DFT results

We ran SevenNet-0 (machine-learned potential) on a neutral O vacancy in GeSiN2O (space group P21) (30-atom cell, from the pure elements) and found that its defect formation enthalpy ΔH$_{f}$ is 4.96 eV.
When the point defect $\mathrm{W_{Cr}}$ in cubic Laves phase NbCr$_{2}$ (site fraction 1/16) is calculated with LDA (remark: doubtful), the mean density of states in a window of roughly ±0.4 eV centred on E$_{F}$ is 1.037 states/eV per atom.
When sodium lanthanum oxide (NaLaO$_{2}$) (space group R$\bar{3}$m, rhombohedral) is calculated with LDA (remark: doubtful: it includes the strain energy of another functional's geometry), the formation enthalpy is -2.93 eV/atom.
We ran PBEsol on the (11$\bar{2}$0) surface of Ba1 H1 Si1 Tl1 (space group P3m1, trigonal) (6.8 Å thick) (remark: doubtful: the gap is so narrow that the bands may be crossed or inverted) and found that its computed E$_{gap}$ is 0.14 eV.
We ran SevenNet-0 (machine-learned potential) on the (001) surface of tetragonal tungsten silicide (3.9 Å thick) and found that its specific surface energy is 1.50 J m-2.
When the (100) surface of HfTiN (space group Cmmm) (3.5 Å film) is calculated with PBEsol, the workfunction is 3.84 eV.
When YTaO4 (phase not stated) is measured, the optical gap is 5.2 eV (luminescence excitation spectrum). We ran PBEsol on YTaO4 (space group P21) and found that its computed largest energy gap near the Fermi level is 3.110 eV and its computed highest occupied to lowest unoccupied eigenvalue gap is 3.110 eV.
When an isolated sheet of Sb2 Se2 Te1 (space group R3m, rhombohedral) (thickness of 3 layers) is calculated with PBE+D3(BJ) (remark: doubtful), the E$_{vac}$ − E$_{CBM}$ is 5.28 eV.
We ran PBE+D3(BJ) on trisilver tetroxide (Ag$_{3}$O$_{4}$) (space group P2$_{1}$/c, monoclinic) (remark: doubtful) and found that its mean density of states in a window of roughly ±0.4 eV centred on E$_{F}$ is 0.410 states/eV per atom.
When the (0001) surface of lonsdaleite (carbon) (12.5 Å thick hydrogen-passivated film) is calculated with PBEsol, the E$_{vac}$ − E$_{CBM}$ is 0.75 eV.
When the (100) surface of CaRuO3 (space group Pnma) (8.3 Å film) is calculated with PBEsol (remark: doubtful), the mean density of states in a window of roughly ±0.2 eV centred on E$_{F}$ is 0.570 states/eV per atom.
When Cd3 Mg3 S5 Te1 (space group P31m, trigonal) is calculated with LDA (remark: doubtful: it includes the strain energy of another functional's geometry), the formation enthalpy is -1.01 eV/atom.
We ran PBEsol on the point defect $\mathrm{Se_{S}}$ in iron diindium tetrasulfide (FeIn$_{2}$S$_{4}$) (space group I4$_{1}$/amd, tetragonal) (site fraction 1/16) and found that its energy of substitution is 0.31 eV.
When ordered In$_{0.5}$Ga$_{0.5}$S$_{0.5}$Se$_{0.5}$ (space group Pm, monoclinic) is calculated with PBE+D3(BJ), the computed E$_{gap}$ is 0.71 eV.
We ran SevenNet-l3i5 (machine-learned potential) on ordered Sn$_{0.25}$Ge$_{0.25}$Si$_{0.5}$O$_{2}$ (space group P1, triclinic) and found that its Voigt–Reuss–Hill shear modulus is 15.94 GPa, its E$_{VRH}$ is 38.69 GPa, its highest phonon frequency at q = 0 for the cell used in the calculation is 1101 cm⁻¹, its E$_{mix}$ (ref. SnSiO$_{4}$ and GeSiO$_{4}$, both C2) is -2.271 meV per atom, its Poisson's ratio (Hill) is 0.213 and its polycrystalline longitudinal sound velocity is 3.960 km s⁻¹.
We ran HSE06@PBE on the (11$\bar{2}$0) surface of ordered Mg$_{0.5}$Cd$_{0.5}$Te (space group P3m1, trigonal) (9.1 Å thick) and found that its computed E$_{gap}$ is 2.90 eV.
Measurements on MgO (Fm-3m) find a volume of 9.34 Å³/atom (296 K, diffraction). We ran SevenNet-l3i5+D3(BJ) (machine-learned potential) on B3 magnesium monoxide and found that its cell volume per atom is 12.0 A^3/atom.
We ran PET-OMat-S (machine-learned potential) on Co3 Ge1 Ni1 Si3 (space group Pm, monoclinic) and found that its formation enthalpy is -0.43 eV/atom.
We ran LDA on S4 Sn1 Ti1 (space group Imma, orthorhombic) and found that its minimum optical phonon frequency ω$_{min}$ at the Γ point (imaginary modes negative) is -140.6 cm⁻¹.
When the point defect $\mathrm{V_{Mo}}^{0}$ in Mo1 Nb1 S2 Se2 (space group P$\bar{6}$m2, hexagonal) (24-atom simulation cell, with respect to the elemental phases) is calculated with optB88-vdW (remark: doubtful: it includes the strain energy of another functional's geometry), the defect formation enthalpy ΔH$_{f}$ is 4.73 eV.
We ran LDA on Mg3CdO4 (space group Pm-3m) (remark: doubtful: it includes the strain energy of another functional's geometry) and found that its E$_{mix}$ (ref. MgO and CdO, both Fm$\bar{3}$m) is 124.7 meV per atom.
When the (311) surface of strontium boride (SrB$_{6}$) (space group Pm$\bar{3}$m, cubic) (5.0 Å thick) is calculated with PBEsol+D3, the E$_{vac}$ − E$_{CBM}$ is 3.38 eV.
We ran PBE on the point defect $\mathrm{Mn_{Fe}}$ (next to 2 Co, 4 Fe and 6 Ni) in Co1 Fe2 Ni2 (space group Cm, monoclinic) (with 16.7% manganese) and found that its spin polarization near the Fermi level is -44.51 %, its net spin magnetization integrated over the cell is 24.96 Bohr magnetons and its largest atomic spin magnetic moment is 3.000 Bohr magnetons.
When the (100) surface of C3 Si2 Sn1 (space group Imm2, orthorhombic) (8.1 Å thick) is calculated with LDA, the ionization potential is 5.09 eV.